{"compound": "cadmium oxide", "system": "(001) film, roughly 12 Å in thickness, outermost Cd sites occupied by Sr", "method": "HSE06", "calculated band gap [eV]": 1.84}
{"compound": "orthorhombic TaNb3O8", "space_group": "No. 65", "system": "(010) face, 10.4 Å thick", "method": "PBEsol", "calculated band gap [eV]": 0.00}
{"compound": "Si3C", "system": "(11-20) film, roughly 8 Å in thickness, outermost Si sites occupied by Sn", "method": "r2SCAN", "calculated band gap [eV]": 0.00}
{"compound": "3R-molybdenum disulfide", "method": "PBE+D3(BJ)", "calculated band gap [eV]": 0.76}
{"compound": "rhombohedral Al2CTe", "space_group": "No. 160", "system": "(11-20) face, 5.4 Å thick", "method": "HSEsol", "calculated band gap [eV]": 0.77}
{"compound": "hexagonal Pt2BiSn", "space_group": "No. 187", "method": "PBE", "calculated band gap [eV]": 0.00}
{"compound": "monoclinic ScIn2Cu3O6", "space_group": "No. 12", "system": "(010) face, 14.8 Å thick", "method": "r2SCAN+D3(BJ)-ATM", "calculated band gap [eV]": 0.84}
{"compound": "hexagonal Ca2SbBr", "space_group": "No. 187", "system": "(11-20) face, 5.3 Å thick", "method": "PBE+D3(BJ)", "calculated band gap [eV]": 1.48}
{"compound": "triclinic Cs4HfZrI7Br5", "space_group": "No. 1", "method": "HSE06@PBE", "calculated band gap [eV]": 3.08}
{"compound": "trigonal InGaSb2", "space_group": "No. 156", "system": "(11-20) face, 9.1 Å thick", "method": "HSEsol", "calculated band gap [eV]": 1.44, "experiment": "bulk Ga0.5In0.5Sb (alloy, F-43m): band gap = 0.43 eV"}
{"compound": "orthorhombic dicesium trisulfide", "space_group": "No. 36", "system": "(100) face, 7.6 Å thick", "method": "PBE0@PBE", "calculated band gap [eV]": 3.56}
{"compound": "graphite (carbon)", "space_group": "No. 194", "system": "sheet, number of layers: 1", "method": "revTPSS", "calculated band gap [eV]": 0.00, "experiment": "C (P63/mmc): band gap = 0.0 eV (film, 1 layer, electrical transport in field-effect transistors)"}
{"compound": "r-boron nitride", "system": "sheet, 4-layer slab", "method": "HSE06", "calculated band gap [eV]": 5.37, "experiment": "BN (R3m): optical gap = 6.15 eV (film, 1 layer, 4 K, deep-UV reflectance contrast)"}
{"compound": "beta-lanthanum", "method": "r2SCAN+D3(BJ)", "calculated band gap [eV]": 0.00, "experiment": "band gap = 0 eV (fcc, a metal, no gap)"}
{"compound": "monoclinic Mg2Be4P3N", "space_group": "No. 8", "system": "(010) face, 5.3 Å thick", "method": "HSE06@PBE", "calculated band gap [eV]": 1.48}
{"compound": "orthorhombic AsPV2O8", "space_group": "No. 38", "method": "HSEsol", "remark": "doubtful: the step to a band edge, which was taken from another method's bands, may not hold here", "calculated band gap [eV]": 2.81}